Experiment gives unstrained SiO2 (P3221) a volume of 12.56 Å³/atom (298 K, diffraction). When quartz (silicon(IV) oxide) [P3_221, #154] (under uniaxial strain of +3% in the [0001] direction) is calculated with PET-MAD-S 1.6 (machine-learned potential), the cell volume per atom is 13 Å³/atom.

When FeCo2Ge [Fm-3m] (on the lattice of FeCo2In) is calculated with GGA-PBEsol, the mean Fermi velocity ⟨vF⟩ is 3.600 10⁵ m/s and the largest single-site spin moment (m_max) is 2.920 μ_B.

We ran r²SCAN on AlAuSb4O12 [P2/m, #10] (ε_biax = +0.8% in the (010) plane) (remark: doubtful) and found that its density of states within about 0.4 eV of the Fermi energy is 0.089 states/eV per atom.

We ran PET-OMAD-S (machine-learned potential) on Sn2Cu3Ag3 [Pm, #6] (+3% strain along the [100] axis, no transverse cell relaxation) and found that its strain-induced change in total energy is 5.218 meV per atom and its uniaxial normal stress (compression negative) is 3.337 GPa.

When In2Sr [P6/mmm, #191] is calculated with LDA (remark: doubtful: it relaxed to a cell whose proportions differ from the given one's by over 8%), the cell volume per atom is 28 Å³/atom.

We ran PBE+D3(BJ) on ReMo3S8 [Imm2, #44] (ε_biax = -1% in the (010) plane) and found that its maximum distance from Re to its first-shell neighbors is 2.401 angstrom and its εzz (z normal to the (010) plane) is 0.441 %.

When AlGa2In3N6 [P3m1, #156] is calculated with PET-MAD-S 1.6+D3(BJ) (machine-learned potential), the cell volume per atom is 13 Å³/atom.

When ordered AlTe0.5Se0.25S0.25 [P31m, #157] is calculated with r2SCAN+D3(BJ), the hole effective mass (harmonic mean over directions) is 0.350 m0.

When Nb2O5 (phase not stated) is measured, the formation enthalpy is -1940 kJ/mol, or -2.87 eV/atom (298 K). We ran GGA-PBE on Nb2O5 (diniobium pentoxide) [Pmm2, #25] and found that its formation energy is -2.7 eV per atom.

When V2O5 (divanadium pentoxide) [I4/mmm, #139] is calculated with r²SCAN, the density of states within about 0.2 eV of the Fermi energy is 0.246 states/eV per atom.

We ran GGA-PBEsol on ordered Al0.75Ga0.25N [Pm-3m, #221] and found that its cell volume per atom is 9 Å³/atom.

When WC-type molybdenum mononitride is calculated with SevenNet-l3i5 (machine-learned potential), the min. optical phonon freq. at Γ (imag. as negative) is 311.5 1/cm.

When InPS2Te2 [C2, #5] is calculated with PBE+D3(BJ) (remark: doubtful), the lattice parameter b is 9.525 angstrom.

In the lab, CaF2 (Fm-3m) shows a refractive index of 1.434 (average index) and a size of the birefringence of 0.0025 (evaporated film, from columnar microstructure, optic axis normal to film). In the lab, CaF2 (fluorite, Fm-3m) shows an electronic permittivity of 2.06 (above 10^12 Hz). When CaF2 (calcium difluoride) [P4_2/mnm, #136] is calculated with r²SCAN, the mean high-frequency relative permittivity is 2.029, the zero-frequency electronic refractive index (directional average) is 1.424 and the extraordinary minus ordinary refractive index is 0.032.

When Mn4O3S3 [R32, #155] (ε_biax = -1.5% in the (0001) plane) is calculated with GGA-PBE, the largest single-site spin moment (m_max) is 3.754 μ_B, the strain-induced change in total energy is 2.857 meV per atom and the avg. in-plane stress (+ = tension) is -2.197 GPa.

When SnTiSe4 [P3m1, #156] (ε_biax = -1% in the (0001) plane) is calculated with PBE+D3(BJ), the εzz (z normal to the (0001) plane) is 0.657 %.

We ran GGA-PBEsol on Mg2MoP2F [P-6m2] and found that its cell volume per atom is 17 Å³/atom.

We ran GGA-PBEsol on SrCd2As2 [P-3m1] (+1% uniaxial strain along [1-100]) and found that its average transverse strain is -0.255 %.

We ran AM05 on MnFe3 [P2/m] and found that its theoretical band gap is 0.0 eV.

When ordered PbS0.2Se0.8 [I4/mmm, #139] (ε_biax = -1.5% in the (110) plane) is calculated with MACE-MPA-0 (machine-learned potential), the strain-induced change in total energy is 4.919 meV per atom and the avg. in-plane stress (+ = tension) is -1.848 GPa.

When Ga4NP3 [P-4m2, #115] is calculated with revPBE+D3(BJ), the hole effective mass (harmonic mean over directions) is 0.198 m0.

When ordered Hf0.5Zr0.5S2 [P-3m1, #164] is calculated with PBE+D3(BJ), the conduction-band effective mass is 0.58 m0.

We ran LDA on tetragonal perovskite barium metatitanate (under uniaxial strain of +2% in the [100] direction) and found that its strain-induced change in total energy is 3.799 meV per atom and its uniaxial normal stress (compression negative) is 4.936 GPa.

We ran revPBE on MgSnSSe [R3m] and found that its formation energy is -0.8 eV per atom.